DFT results

MoVS4 in P-3m1, #164
functional: optB86b-vdW
remark: doubtful: it includes the strain energy of another functional's geometry
E_form: -1.1 eV per atom

wurtzite InN in P63mc
functional: DFT (PBEsol)
remark: without LO-TO splitting
highest phonon wavenumber at q = 0 (without LO–TO splitting): 560 cm⁻¹
experiment: InN (F-43m): highest zone-centre phonon = 457 cm⁻¹ (film, Raman scattering)

In2GaP2Sb in P3m1, #156
functional: PET-MAD-S 1.6 (machine-learned potential)
V/N: 27 Å³ per atom

TiSi3O8 in C2/m, #12
functional: DFT (PBE)
E_form: -2.6 eV per atom

Ti4InAlC2 in P-6m2, #187
functional: PET-OMat-S (machine-learned potential)
elastic tensor component C44: 87.59 GPa

ordered AlP0.2As0.8 in R3m, #160
functional: revTPSS
V/N: 22 Å³ per atom

Y2Sc2AlInN6 in P2/m, #10, under biaxial strain of -4.5% in the (001) plane
functional: r2SCAN meta-GGA
distance from N to its farthest first-shell neighbor: 2.336 Å
out-of-plane strain ε⊥ for the (001) orientation: 2.190 %

TiWAl6 in C2/m, +3% uniaxial strain along [010]
functional: r2SCAN meta-GGA
distance from Ti to its farthest first-shell neighbor: 2.852 Å
average transverse strain: -0.722 %

YGa2AlN4 in R3m, #160
functional: HSE06 hybrid DFT
computed min. direct gap: 2.531 eV

GeBi2SeTe3, isolated sheet
functional: HSE06@PBE
remark: doubtful: the step to a band edge, which was taken from another method's bands, may not hold here
CBM depth below vacuum: 4.0 eV

GaAlNP in P3m1, #156, -1.2% [11-20] uniaxial strain
functional: DFT (PBE)
ΔE vs. the undeformed cell: 0.916 meV per atom
longitudinal stress in uniaxial tension (+) or compression (−): -1.342 GPa

BaFe2S4 in I4/m, -1.5% uniaxial strain along [001]
functional: MACE-MPA-0 (machine-learned potential)
V/N: 21 Å³ per atom

copper antimony disulfide (CuSbS2) in C2/m, #12
functional: DFT (PBE)
computed bandgap energy: 0.0 eV
experiment: CuSbS2 (Pnma): band gap = 1.5 eV (direct, p-type)

Ba3HfTi2O9 in Pmm2, +1.6% uniaxial strain along [010]
functional: SevenNet-0 (machine-learned potential)
V/N: 14 Å³ per atom

MgZrRuAl in F-43m, #216
functional: SevenNet-l3i5 (machine-learned potential)
VRH shear modulus G: 12.68 GPa
polycrystalline Young's modulus (Hill): 36.73 GPa
elastic tensor component C11: 121.0 GPa
elastic tensor component C12: 116.1 GPa
elastic tensor component C44: 31.58 GPa
ν_VRH: 0.448

Ti3NbCo8 in P-4m2, #115
functional: PET-OMat-S (machine-learned potential)
remark: without LO-TO splitting
highest phonon wavenumber at q = 0 (without LO–TO splitting): 361 cm⁻¹

ordered Cd0.5Hg0.5S in P3m1, #156, +1% [0001] uniaxial strain
functional: Stillinger-Weber (force field)
V/N: 25 Å³ per atom

Ta3B2Si in P-3m1, #164, +0.8% [0001] uniaxial strain
functional: DFT-LDA
computed bandgap energy: 0.0 eV

zinc silicon phosphide (ZnSiP2) in I-42d, #122, lattice parameters set to ZnGeP2 values
functional: r2SCAN meta-GGA
remark: doubtful
electron effective mass: 0.33 m0
experiment: unstrained ZnSiP2 (I-42d): electron mass = 0.11 m_e

TiVMoN3 in P3m1, #156
functional: DFT (PBE)
V/N: 9 Å³ per atom

HfSi in Pnma, on the lattice of TiSi
functional: DFT (PBE)
electronic density of states near the Fermi level (within about 0.4 eV): 0.223 states/eV per atom

Sn2HgSeTe2 in P-3m1, -1% biaxial strain in the (0001) plane
functional: revPBE
electronic density of states near the Fermi level (within about 0.2 eV): 0.404 states/eV per atom

Li4CTe6O in P-62m, #189
functional: r2SCAN meta-GGA
remark: doubtful
electronic density of states near the Fermi level (within about 0.4 eV): 0.360 states/eV per atom

silver phosphide (Ag3P) in Pmm2, #25
functional: r2SCAN meta-GGA
electronic density of states near the Fermi level (within about 0.2 eV): 0.267 states/eV per atom